Na2FeI4 [Amm2] was studied in r2SCAN+U+rVV10, where its stabilisation energy of the lowest-energy order found (collinear or non-collinear) with respect to the candidate's own magnetic order equals 0.9 meV per magnetic atom, its energy gain of noncollinear order at fixed geometry equals 0.0 meV per magnetic atom, its energy gain of noncollinear order over the lowest collinear state equals 0.0 meV per magnetic atom, its energy lowering from the most stable planar or collinear to a non-coplanar spin structure equals 0.0 meV per magnetic atom, its EFM − E_min (minimum over collinear and non-collinear orders) equals 15 meV per magnetic atom and its magnetisation with non-collinear order allowed equals 0.00 T.
Within DFT-r2SCAN, a (01-12) slab of Li2Sc3AsS4 [R-3m] (remark: perhaps lowered by a distortion) is found to have a γ_surf of 0.65 J/m^2.
GeMoSe5 [P-1] was studied in r2SCAN+rVV10, where its average volume per atom equals 25.9 Å³ per atom.
Within DFT-r2SCAN, MnAl2Si [P4_2/mnm] is found to have a magnetic moment of 0.00 μB per atom.
K2Mn7Fe4O20(OH)2 [C2/m] was studied in r2SCAN+U, where its shear modulus equals 73 GPa and its modulus of elasticity equals 186 GPa.
Within DFT-r2SCAN, the (10-2) surface of RbPO3 [P21/c] is found to have an IP of 5.84 eV.
Within r2SCAN+rVV10, SnNbF6 [R-3] is found to have a magnetic moment of 0.00 μB per atom.
Within r2SCANh, diindium triselenide [Cc] is found to have an average volume per atom of 29.9 Å³ per atom. In the lab, In2Se3 (R-3m) shows a volume of 27.85 Å³/atom (diffraction).